DFT results

According to PET-OMat-S (machine-learned potential), Y₃MoRu₄ (P4/mmm) has a cell volume per atom of 18 A^3/atom.
According to SevenNet-l3i5 (machine-learned potential), K2MgZn2Se4 (C2/m) has a Debye temperature from elastic constants of 201.4 K.
At the DFT-HSE06 level, Cs₂NaTaSe₄ (I4̄2m) shows a calculated VBM–CBM gap of 2.9 eV.
According to SevenNet-l3i5 (machine-learned potential), CsYS₂ (P6₃/mmc) has a cell volume per atom of 30 A^3/atom.
According to WC, RhIn (R-3m) has a near-Fermi-level density of states (DOS, window half-width ≈ 0.4 eV) of 0.505 states/eV per atom.
According to LAK, Cd₂SrBr₆ (P6̄2m) (remark: doubtful) has a harmonic average of the effective mass of holes over crystal directions of 1.608 mₑ.
According to Stillinger-Weber (force field), Cd₃HgZn₂Te₆ (P3m1) has a wavenumber of the lowest-lying optical phonon at the Brillouin zone centre (negative if imaginary) of 22.63 cm⁻¹.
At the PBEsol+DMFT level, Hf₄CoMg (P4/mmm) shows a maximum PM-phase persistent d-shell moment of 0.478 Bohr magnetons, a largest instantaneous d-shell moment m_inst of 1.502 Bohr magnetons and a QP mass enhancement of 1.429.
At the DFT-r2SCAN level, BaPdAgGa (R3m) shows a phonon-limited basal-plane resistivity at room temperature of 18.18 micro-ohm cm, a c-axis electron-phonon resistivity at room temperature of 158.1 micro-ohm cm, an electron-phonon interaction constant lambda of 0.568 and a mean free path of electrons at room temperature of 5.678 nm.
At the DFT-PBEsol level, Co₂IrZn (P4/mmm) shows a polycrystalline longitudinal elastic wave velocity vl of 4.928 km/s, a speed of sound (shear waves, polycrystal) of 2.345 km/s and a Debye temperature from elastic constants of 342.0 K.
At the SCAN level, MnAlSn (Pnma) shows a calculated lowest direct bandgap of 0.980 eV.
At the DFT-PBEsol level, K₂LiIrCl₆ (I4/m) shows a second-order elastic constant C33 of 34.73 GPa, a second-order elastic constant C44 of 7.80 GPa, a VRH Poisson's ratio of 0.341, a polycrystalline longitudinal elastic wave velocity vl of 3.360 km/s, a speed of sound (shear waves, polycrystal) of 1.651 km/s and a Debye temperature from elastic constants of 194.8 K.
According to SevenNet-l3i5 (machine-learned potential), LiTl2AlF6 (Fm-3m) has an E_form of -2.8 eV/atom.
At the DFT-r2SCAN level, ZnCd₂Al₂Se₆ (P1) shows a cell volume per atom of 26 A^3/atom.
According to DFT-PBEsol, HfTiNbIn (P4mm) has a second-order elastic constant C13 of 94.64 GPa, a second-order elastic constant C33 of 145.9 GPa, a second-order elastic constant C44 of 72.82 GPa, a VRH Poisson's ratio of 0.317, a polycrystalline longitudinal elastic wave velocity vl of 4.415 km/s and a speed of sound (shear waves, polycrystal) of 2.287 km/s.
As measured, SO2 (Aea2) at ambient pressure has a volume of 18.45 Å³/atom (143 K, diffraction). At the r2SCAN+D3(BJ)-ATM level, sulfur dioxide (P1) (pressure: 1 GPa) shows a cell volume per atom of 16 A^3/atom.
At the DFT (LDA) level, MnRu₂Sn (Fm3̄m) (remark: not the ground state) shows a cell volume per atom of 14 A^3/atom.
According to DFT-r2SCAN, Ti₂CN (P6₃/mmc) has a near-Fermi-level density of states (DOS, window half-width ≈ 0.2 eV) of 0.374 states/eV per atom.
At the WC level, CaPd2As2 (I4/mmm) shows a near-Fermi-level density of states (DOS, window half-width ≈ 0.2 eV) of 0.380 states/eV per atom.
According to DFT-PBEsol, Al2Ga4As3Sb3 (P3m1) (remark: without LO-TO splitting) has a highest-frequency Γ mode without LO–TO splitting of 328 cm⁻¹.
At the rVV10 level, Hg₂SnPbS₂ (Pm) (remark: doubtful: it includes the strain energy of another functional's geometry) shows a ΔH_mix relative to HgSnS (P3m1) and HgPbS (P3m1) of -10.00 meV/atom.
At the HSE06+D3(BJ) level, Sn2TiS2Se4 (P-3m1) shows a calculated VBM–CBM gap of 0.8 eV.
At the DFT-r2SCAN level, LuAlSi₂O₇ (C2) shows a calculated density of 5.187 g/cm³, a nearest-neighbor distance averaged over all atoms of 1.694 Å, a unit-cell edge length a of 6.452 Å, a b-axis length of 8.199 Å, a unit-cell parameter c of 4.559 Å and a conventional unit cell angle β of 100.7 deg.
At the DD-RSH-CAM+SOC level, silver(III) oxide (Fdd2) (uniaxial [001] strain of -1.5%) shows a calculated lowest direct bandgap of 2.414 eV.
At the DFT-PBEsol level, MoCu₂ (R3̄m) (remark: without LO-TO splitting) shows a highest-frequency Γ mode without LO–TO splitting of 232 cm⁻¹.
According to DFT-r2SCAN, potassium aurate (Cmcm) (biaxially strained by +0.75% in the (001) plane) has a d_max from O to its first coordination shell of 2.011 Å and an out-of-plane strain normal to (001) of -0.198 %.
At the rVV10 level, SbAsP₂ (Cm) shows a cell volume per atom of 26 A^3/atom.
According to DFT-HSE06, Co₃Ni (Pm3̄m) (pressure: 6 GPa) (remark: without LO-TO splitting) has a highest-frequency Γ mode without LO–TO splitting of 308 cm⁻¹.
According to SevenNet-l3i5 (machine-learned potential), CaMn2As2 (P-3m1) (+3% biaxial strain in the (0001) plane) (remark: not the ground state) has a wavenumber of the lowest-lying optical phonon at the Brillouin zone centre (negative if imaginary) of 88.24 cm⁻¹.
At the DFT-r2SCAN level, Ca₂Cu₂BiAs (P6̄m2) shows a wavenumber of the lowest-lying optical phonon at the Brillouin zone centre (negative if imaginary) of 22.18 cm⁻¹.
At the DFT-PBEsol level, GaAl3B2P6 (P3m1) shows a cell volume per atom of 17 A^3/atom.
According to DFT-HSE06, ScRhFeCd (F-43m) has a cell volume per atom of 17 A^3/atom.